Calculated properties

Within DFT-LDA, AlBN₂ (space group No. 160) is found to have a theoretical smallest direct gap of 3.872 eV.

Within DFT-LDA, In₄PBi₃ (space group No. 38) is found to have a heat of formation of 0.04 eV per atom.

SnGe₄SeTe₄ (space group No. 8) (-2% biaxial strain in the (100) plane) was studied in SCAN, where its theoretical smallest direct gap equals 0.497 eV.

GaAl₂N₃ (space group No. 156) (+1% biaxial strain in the (0001) plane) was studied in PBE+D3(BJ), where its strain energy equals 2.837 meV per atom and its avg. in-plane stress (+ = tension) equals 4.517 GPa.

Within PBE+D3(BJ), SnZnO₂ (space group No. 99) is found to have an a-axis lattice constant of 3.912 Å, a unit-cell edge length c of 16.69 Å, a mass density of 5.620 g/cc, a mean nearest-neighbour distance of 2.105 Å, a minimum first-shell distance around Zn of 1.991 Å and a maximum first-shell Zn–neighbour separation r_max of 2.031 Å.

LuPO₄ (space group No. 180) (on the lattice of CePO4) was studied in GGA-PBEsol, where its average electron effective mass equals 0.51 m_0.

Within GGA-PBEsol, hcp Al is found to have a near-Fermi-level density of states (DOS, window half-width ≈ 0.2 eV) of 0.409 states/eV per atom, a ⟨vF⟩ of 15.08 10⁵ m/s, an isotropic shear modulus μ (Hill approximation) of 22.19 GPa, an aggregate Young's modulus Y (VRH) of 60.87 GPa, a single-crystal elastic constant C11 of 122.4 GPa and a single-crystal elastic constant C12 of 61.83 GPa. Experimentally, Al (Fm-3m) has a shear modulus of 24.5 GPa (annealed) and a Young's modulus of 68 GPa.

Within PBE0, AlSb (space group F-43m) is found to have a theoretical smallest direct gap of 2.990 eV. Experiment gives it a smallest direct gap of 2.3 eV.

Within DFT-LDA, Ba₂TiSnO₆ (space group No. 123) (+0.75% biaxial strain in the (001) plane) is found to have a theoretical band gap of 2.25 eV.

Ni₅Te₈ (space group No. 164) was studied in PET-OMat-S (machine-learned potential), where its V/N equals 21.6 Å³ per atom.

ψ-Au₃In₂ (+2% biaxial strain in the (0001) plane) was studied in PBE+D3, where its near-Fermi-level density of states (DOS, window half-width ≈ 0.2 eV) equals 0.295 states/eV per atom.

Al₃As₂Sb (space group No. 156) was studied in DFT-LDA (remark: doubtful), where its average electron effective mass equals 0.34 m_0.

Within GGA-PBEsol, Ag2MgGeS4 (space group Ama2) is found to have a V/N of 21.8 Å³ per atom.

Within r2SCAN meta-GGA, Sb3B5As8 (space group Pm) is found to have a Sb-site bond distance averaged over the first neighbor shell of 2.771 Å.

NbMoPt2 (space group Pm) (-2% biaxial strain in the (001) plane) was studied in r2SCAN meta-GGA, where its theoretical band gap equals 0.00 eV.

Li₃Te₄TaO₁₂ (space group No. 1) (-2.25% biaxial strain in the (001) plane) was studied in GGA-PBE, where its average electron effective mass equals 1.31 m_0.

A 2D form of RuFeBr₆ (+0.8% biaxial strain in its plane) was studied in GGA-PBE, where its near-Fermi-level density of states (DOS, window half-width ≈ 0.2 eV) equals 1.144 states/eV per atom, its electron spin polarization in an energy window around EF equals -1.31 % and its largest single-site spin moment (m_max) equals 3.516 μB.

Within revPBE+D3(BJ), BiAlO3 (space group R-3c) is found to have a V/N of 10.8 Å³ per atom.

Within MACE-MPA-0 (machine-learned potential), Sr₂NbSnO₆ (space group No. 87) (remark: without LO-TO splitting) is found to have a highest-frequency Γ mode without LO–TO splitting of 523 cm^-1.

Within r2SCAN meta-GGA, Mn₂Zn₂Ga₂O₇ (space group No. 194) is found to have a net spin moment of 0.77 μB per atom.

SnBr₂ (space group No. 164) was studied in DFT-LDA, where its isotropic shear modulus μ (Hill approximation) equals 9.47 GPa, its aggregate Young's modulus Y (VRH) equals 24.66 GPa, its single-crystal elastic constant C11 equals 39.61 GPa, its single-crystal elastic constant C12 equals 13.86 GPa and its single-crystal elastic constant C13 equals 14.90 GPa.

Within DFT-LDA, MgZn₃O₄ (space group No. 156) (-0.5% biaxial strain in the (0001) plane) is found to have a strain energy of 0.384 meV per atom and an avg. in-plane stress (+ = tension) of -1.062 GPa.

Within rigid-ion Morse (force field), BaSc₂TiO₆ (space group No. 155) (at 10 GPa) is found to have a V/N of 12.4 Å³ per atom.

Within PET-OMat-S (machine-learned potential), Mg₂Pb₂TeSe₃ (space group No. 160) (remark: without LO-TO splitting) is found to have a highest-frequency Γ mode without LO–TO splitting of 274 cm^-1.